formula; symmetry; system; experimental value; functional; remark; result
monoclinic TiPtSe4; C2/m; -; -; rev-vdW-DF2; -; N(E) within ~0.2 eV of EF 0.297 states/eV per atom
GeSiC2; P-6m2; -; -; rev-vdW-DF2; -; CBM effective mass 0.43 m_e
monoclinic CSi3O8; C2/m; -; -; PBE; -; directional harmonic mean hole mass ⟨1/mh*⟩⁻¹ 1.489 m_e
orthorhombic Pt2GeSi; Pmc21; under biaxial strain of -1% in the (001) plane; -; revTPSS; -; N(E) within ~0.2 eV of EF 0.230 states/eV per atom
orthorhombic TaNb3Sb4; Pmm2; -; -; PET-MAD-S 1.6 (machine-learned potential); -; bulk modulus B 116 GPa
rhombohedral Y2ScGaO6; R3; -; -; PBEsol; -; ΔHf -3.15 eV/atom
trigonal SrAl2Si2; P-3m1; -; -; r2SCAN; -; N(E) within ~0.2 eV of EF 0.083 states/eV per atom
wurtzite aluminum antimonide; -; -; AlSb (F-43m): band gap 1.6 eV; HSE06@PBE; -; calculated band gap 1.50 eV
calcite-type scandium borate; -; -; -; PBEsol; without LO-TO splitting; top zone-centre optical mode 1216 cm⁻¹
Pb2SeTe; R-3m; at 1 GPa; -; PET-MAD-S 1.6 (machine-learned potential); without LO-TO splitting; top zone-centre optical mode 123 cm⁻¹
rhombohedral V3MoO6; R3; -; -; PBE; doubtful; average volume per atom 10.1 Å³/atom
tetragonal YBiV2O8; I-4m2; under biaxial strain of +3% in the (110) plane; unstrained Bi0.5Y0.5VO4 (alloy, I41/amd): band gap 2.7 eV (diffuse reflectance onset); GW (G0W0 from PBEsol); -; calculated band gap 4.43 eV
h-boron nitride; -; under biaxial strain of +1.2% in the (0001) plane; -; r2SCAN; doubtful; directional harmonic mean hole mass ⟨1/mh*⟩⁻¹ 0.996 m_e
hexagonal Sc4LiPb; P-6m2; -; -; SevenNet-0 (machine-learned potential); -; ΔHf -0.12 eV/atom
MnP-type NiSi; Pnma; -0.8% biaxial strain in the (001) plane; -; PET-OMat-S (machine-learned potential); -; "energy relative to the unstrained structure 1.286 meV/atom; average of the two in-plane principal stresses (tension taken as positive) -2.165 GPa"
trigonal RuRh; P-3m1; -; -; SCAN; -; average volume per atom 13.6 Å³/atom
matlockite-type samarium oxychloride; -; -; a = 3.982, c = 6.721 Å (PbFCl type); PBEsol; -; "D_calc 6.503 g/cm^3; average nearest-neighbour interatomic distance 2.540 angstrom; a-axis lattice constant 3.921 angstrom; length of lattice vector c 6.704 angstrom; ⟨dNN⟩ (Sm site, 4-fold coordination) 2.285 angstrom"
cubic HfPtSi; F-43m; -; -; HSE06; -; calculated direct band gap 2.997 eV
monoclinic Pb6SeS5; C2/m; +1.5% biaxial (010) strain at constant perpendicular cell length; -; PBE; -; "average nearest-neighbour interatomic distance 3.023 angstrom; distance from sulfur to the closest atom in its first coordination shell 3.010 angstrom; distance from S to its farthest first-shell neighbor 3.083 angstrom"
tetragonal NaBH4 (sodium borohydride); P42/nmc; initial structure: P42/nmc; -; PBEsol; -; calculated direct band gap 6.051 eV
L21 Ni2CuSb; -; -; -; PBE; -; average volume per atom 13.5 Å³/atom
ZnWO4; P2/c; -1% uniaxial strain along [010]; unstrained ZnWO4 (P2/c): volume 11.07 Å³/atom (293 K, diffraction); PBE; -; average volume per atom 11.4 Å³/atom
monoclinic Ta3VC4; P21/m; under biaxial strain of -1% in the (001) plane; -; LAK; -; N(E) within ~0.4 eV of EF 0.347 states/eV per atom
tetragonal PbTiO3; P4mm; +1.5% uniaxial strain along [001]; -; PBEsol; -; "directional harmonic mean hole mass ⟨1/mh*⟩⁻¹ 0.484 m_e; energy relative to the unstrained structure 0.076 meV/atom; uniaxial tensile stress (negative in compression) 0.186 GPa"
monoclinic Na4VCr3O8; C2/m; -; -; PBE+U; -; total magnetic moment per atom 0.06 Bohr magnetons per atom
MgZn3Te4; I-42m; -; MgZn3Te4 (alloy, F-43m): band gap 2.4 eV (UV-vis-NIR transmittance); PBE; -; calculated direct band gap 1.520 eV
cubic ScNiSb; F-43m; constrained to the YNiSb lattice; -; PBE; -; largest single-site spin moment (m_max) 0.000 μB
hexagonal Mn5Si3; -; -; volume 12.38 Å³/atom (diffraction); PET-OMat-S (machine-learned potential); -; average volume per atom 11.7 Å³/atom
hexagonal TaWS4; P-6m2; -; -; rev-vdW-DF2; -; N(E) within ~0.2 eV of EF 0.410 states/eV per atom
Ba2FeNiO6; P4/mmm; -; -; SCAN; doubtful: it includes the strain energy of another functional's geometry; ΔHf -1.99 eV/atom
orthorhombic In3GaSbBi3; Pmm2; +1% [100] uniaxial strain; -; PBEsol; -; average volume per atom 27.9 Å³/atom
rhombohedral SnSi4C5; R3m; -; -; PBE; -; "directional harmonic mean hole mass ⟨1/mh*⟩⁻¹ 0.606 m_e; Hill shear modulus 150.4 GPa; isotropic Young's modulus in the Voigt–Reuss–Hill (VRH) scheme 356.2 GPa; C11 405.1 GPa; C12 93.99 GPa"